Crystal	Space group	Case	Theory	Result	measured
KSnH	Ama2, orthorhombic	-	BEEF-vdW	minimum optical phonon frequency ω_min at the Γ point (imaginary modes negative) 34.59 cm⁻¹	-
LaTaO4	I41/amd	-	vdW-DF-cx	cell volume per atom 17 Å^3/atom	LaTaO4 (Cmc21): volume = 13.63 Å³/atom (diffraction)
ScZrCuZn	P4mm, tetragonal	-	PBEsol+SOC	magnetic moment per atom 0.1 μ_B/atom	-
Mg2CdZnTe4	Pmm2, orthorhombic	-	WC	orientationally averaged effective hole mass (harmonic average) 0.308 m_e	-
Pb2TeBr2	R-3m	-	optB88-vdW	minimum optical phonon frequency ω_min at the Γ point (imaginary modes negative) 39.50 cm⁻¹	-
AgAuS2	C2/m, monoclinic	uniaxially strained by +1% along [100]	rVV10	minimum optical phonon frequency ω_min at the Γ point (imaginary modes negative) 48.19 cm⁻¹	-
Sc2SnSb	R-3m, rhombohedral	-	DFT-LDA	θD^el 245.0 K	-
MgFePt2	P4/mmm	-0.5% biaxial strain in the (001) plane	DFT (PBEsol)	cell volume per atom 14 Å^3/atom	-
InAl6Sb3As4	C2/m, monoclinic	-	DFT-LDA	calculated energy gap 0.0 eV	-
MoAg2Cu	I4/mmm, tetragonal	-	r2SCAN-L	enthalpy of formation 0.7 eV per atom	-
Hf2Mo	Cmcm	-	DFT (PBEsol)	cell volume per atom 19 Å^3/atom	-
HfWSi	P4/nmm, tetragonal	-	rev-vdW-DF2	density of states within about 0.4 eV of the Fermi energy 0.540 states/eV per atom	-